Computed values

MgScAlO4 (R3m) by hybrid DFT (HSE06) → computed Eg (direct) 6.15 eV
D03-ordered Fe3Al(311) surface by DFT (r2SCAN) → workfunction 4.0 eV
pyrochlore Tm2Mn2O7 by DFT (r2SCAN) → formation energy from the elements -3.0 eV atom⁻¹
TiMoN2 (P63/mmc) by r2SCANh → formation energy from the elements -1.0 eV atom⁻¹
LiZn2InS4 (I-42m, no. 121) by r2SCAN+rVV10 → modulus of rigidity (G) 25 GPa, Young modulus 66 GPa
MnPd15Au4 (P4/mmm, no. 123) by DFT (r2SCAN) → formation energy from the elements -0.1 eV atom⁻¹
cubic perovskite BaNbO3 (Pm-3m) by anisotropic Eliashberg theory in r2SCAN → anisotropic Eliashberg Tc with the r2SCAN functional (incl. SOC correction, if any) 0.0 K
monoclinic SrCrO4(021) surface, non-spin-polarized by DFT (r2SCAN) → γ_surf 0.4 J/m2
InSbTe3 (R3m, no. 160) by AMSET without the carriers' screening of phonons (r2SCAN's bands fitted to HSE06's, with spin-orbit coupling) → Seebeck coefficient calculated with AMSET at 600 K and an electron concentration of 10¹⁹ cm⁻³ -195 uV/K, polar optical phonon scattering rate of electrons in the pure crystal at 600 K 63.3 per ps, fraction of electron scattering due to polar phonons in the pure crystal at 600 K 71 %, electrical conductivity at an electron concentration of 10¹⁹ cm⁻³ and 600 K (AMSET) 227 S/cm
K2CdGeS4 (C2, no. 5) by DFT (r2SCAN) → crystal density 2.91 g/cm³, energy relative to competing phases 41 meV per atom, cohesive energy (E_coh) 3.30 eV atom⁻¹
Er2Pd3Ga5 (Cmc2_1, no. 36) by DFT (r2SCAN) (remark: 4f moments left out) → magnetization M 0.0 μ_B/atom
NiMnSc2O6 (P2_1/c, no. 14) by r2SCAN+U → minimum optical phonon frequency at q = 0 93 1/cm
sphalerite-type CdSe by perturbation theory (r2SCAN) → electronic contribution to the dielectric constant as entered in AMSET 6.5
MnCo6Si (Amm2, no. 38) by DFT (r2SCAN) → maximum on-site magnetic moment 3.32 μ_B, net magnetization 1.82 T, absolute value of the spin polarization at EF 51 %, min(E_non-FM) − EFM 123 meV per magnetic atom
HoFeCo (Imma, no. 74) by DFT (r2SCAN) (remark: 4f moments left out) → magnetization M 1.0 μ_B/atom
Ca2Ga2SiO6(OH)2 (I-42m, no. 121) by r2SCAN+rVV10 → computed E_gap 4.3 eV
Na3Sb (P6_3/mmc, no. 194) by r2SCAN's bands fitted to HSE06's (with spin-orbit coupling) → electronic band gap used (HSE06 hybrid functional, spin-orbit effects included) 1.10 eV
AsN9 (P2_1/c, no. 14) by the Bethe-Salpeter equation for an X-ray absorption spectrum (on r2SCAN's bands) (remark: at one of N's 9 sites) → N K-edge XANES first-peak cross section (BSE) 8.14 Mb
Sr3ZnNb2O9 (P-3m1, no. 164) by DFT (r2SCAN) → magnetization M 0.0 μ_B/atom
Li8Pb3 (R-3m, no. 166) by r2SCAN+rVV10 → atomic volume 19 Å^3/atom; vs measured: volume 19.03 Å³/atom (diffraction)
PaSc2Fe (Cmcm) by DFT (r2SCAN) → crystal density 7.38 g/cm³, energy relative to competing phases 56 meV per atom, cohesive energy (E_coh) 4.79 eV atom⁻¹, N(EF) 1.07 per eV per atom
ScAl2Ge (I4/mmm, no. 139) by DFT (r2SCAN) → bulk modulus K 93 GPa
Hf2CuGe4 (Cmcm, no. 63) by DFT (LDA) → crystal density 10.53 g/cm³, energy relative to competing phases -8 meV per atom, N(EF) 0.26 per eV per atom
CuMg2InS4 (Pmn21) by DFT (r2SCAN) → crystal density 3.35 g/cm³, energy relative to competing phases 28 meV per atom, cohesive energy (E_coh) 3.82 eV atom⁻¹
Sc4C3 (I-43d, no. 220) by Boltzmann equation in r2SCAN → relative coherence contribution to the lattice thermal conductivity at 300 K (BTE, r2SCAN) 7.00 %, κph anisotropy ratio (max/min, 300 K, r2SCAN-BTE) 1.00, lowest principal lattice thermal conductivity at 300 K from the phonon Boltzmann equation with r2SCAN force constants 10.55 W/(m K), mode-averaged phonon linewidth normalized by frequency at 300 K with the r2SCAN meta-GGA 1.0 %, lattice thermal conductivity (κxx + κyy + κzz)/3 at 300 K in r2SCAN 10.55 W/(m K)
orthorhombic Sr2Ge (Pnma) by r2SCAN+rVV10 → crystal density 4.14 g/cm³, energy relative to competing phases -63 meV per atom, cohesive energy (E_coh) 3.31 eV atom⁻¹
Mg2Ga2Te2Se3 (P-3m1) by rev-vdW-DF2 → computed E_gap 1.0 eV
Th2N2S (P-3m1, no. 164) by perturbation theory (r2SCAN) → electronic contribution to the dielectric constant as entered in AMSET 7.1
Ti2SbO2 (I4/mmm, no. 139) by DFT (r2SCAN) → modulus of rigidity (G) 53 GPa, Young modulus 137 GPa
Y2Rh3Ga9(010) surface (Cmcm, no. 63) by DFT (r2SCAN) → workfunction 3.7 eV
Sc2(SO4)3 (R-3c, no. 167) by hybrid DFT (HSE06) → magnetization M 0.0 μ_B/atom
Mg2CdTeS2 (Cmc2_1, no. 36) by r2SCAN+rVV10 → modulus of rigidity (G) 17 GPa, Young modulus 46 GPa